Simulation summary

Ta3Mo (Fm-3m) | LAK | volume per atom 18.2 Å3/atom
InGeS3 (C2/m), -3% biaxial strain in the (001) plane | r2SCAN+D3(BJ) | strain energy E_s 10.32 meV per atom | average in-plane stress (σ_xx + σ_yy)/2 (tensile > 0) -2.404 GPa
1T-SnSe2 (P-3m1), +2.25% shear strain between [11-20] and [0001] | HSE06+D3 (remark: without LO-TO splitting) | highest optical phonon frequency at Γ 259 1/cm
Ga3SbS3 (Cm) | DFT-r2SCAN | volume per atom 25.2 Å3/atom
CsRb4AgO2Te (P4/mmm) | DFT-r2SCAN | average ε_∞ 3.295 | n_∞ (orientational average) 1.815
MnGa2 (P4/mmm) | PET-OMat-S (machine-learned potential) | wavenumber of the lowest-lying optical phonon at the Brillouin zone centre (negative if imaginary) 121.2 1/cm
NaLi2InP2 (P-3m1) | PBEsol+SOC | volume per atom 17.7 Å3/atom
LiZrRhPb (F-43m) | MS2 (remark: doubtful) | hole effective mass m_h* harmonically averaged over directions 0.904 m_0
Ba2Bi2O2Te2S (C2/m) | DFT-HSE06 | crystal density 6.558 g/cm3 | average distance from each atom to its closest neighbor 2.517 Å | a-axis lattice constant 14.70 Å | cell parameter along the b axis 4.304 Å | lattice constant c 10.01 Å | interaxial angle β in the conventional cell 126.0 degrees
Ti2NbV2Fe (C2/m), -4.5% biaxial strain in the (100) plane, other dimensions held | DFT-HSE06 | calculated band-gap energy 0.00 eV
SrSn2Ge2 (P-3m1) | DFT-PBEsol | bulk resistivity × MFP, c direction 87.25 10⁻¹⁶ Ω m²
V5Pd (Cmmm) | DFT-HSE06 | volume per atom 13.2 Å3/atom
BaSrCrTaO6 (F-43m) | HSE12 (remark: not the ground state; without LO-TO splitting) | highest optical phonon frequency at Γ 861 1/cm
WC-type HfS (P-6m2) | optB88-vdW | density of states within about 0.2 eV of the Fermi energy 0.063 states/eV per atom
defect stannite ZnGa2Se4 (I-42m), on the lattice of ZnAl2Se4 | LC-ωPBE | calculated smallest valence-to-conduction band gap at the same k-point 6.632 eV [experiment: unstrained ZnGa2Se4 (defective stannite, I-42m): band gap 2.32 eV (single crystal, 298 K, optical absorption)]
PbCdSe2 (P3m1) | rVV10 | calculated smallest valence-to-conduction band gap at the same k-point 0.960 eV
Ni3Zn3Ga (R-3m) | DFT-r2SCAN | a-axis lattice constant 7.973 Å | lattice constant c 4.927 Å | crystal density 8.116 g/cm3 | average distance from each atom to its closest neighbor 2.444 Å
LiZnAsO4 (I-4) | TASK | average electron effective mass 0.56 m_0
Hf2TiS4Se2 (Cm) | SevenNet-0+D3(BJ) (machine-learned potential) | Hill-averaged shear modulus G_H 25.12 GPa | E_VRH 63.23 GPa | Poisson's ratio ν_H in the Hill approximation 0.259
Hf3ZrN4 (Pmm2), on the lattice of Hf3TiN4 | DFT-r2SCAN | electron-phonon interaction constant lambda 0.382 | electronic mean free path at room temperature 9.640 nm
TiRuPdGa (I-4m2) | DFT (LDA) | density of states within about 0.2 eV of the Fermi energy 0.326 states/eV per atom | Fermi-surface average of v_F 5.411 10⁵ m/s
BeHgZn2Te4 (P-4m2) | DFT-HSE06 (remark: without LO-TO splitting) | highest optical phonon frequency at Γ 451 1/cm
trigonal BaSi2 (P-3m1), +0.75% biaxial strain in the (0001) plane | DFT-r2SCAN | lattice strain perpendicular to the (0001) planes -0.492 %
Sr2RhAg (P4/mmm) | PET-OMAD-S (machine-learned potential) | volume per atom 25.0 Å3/atom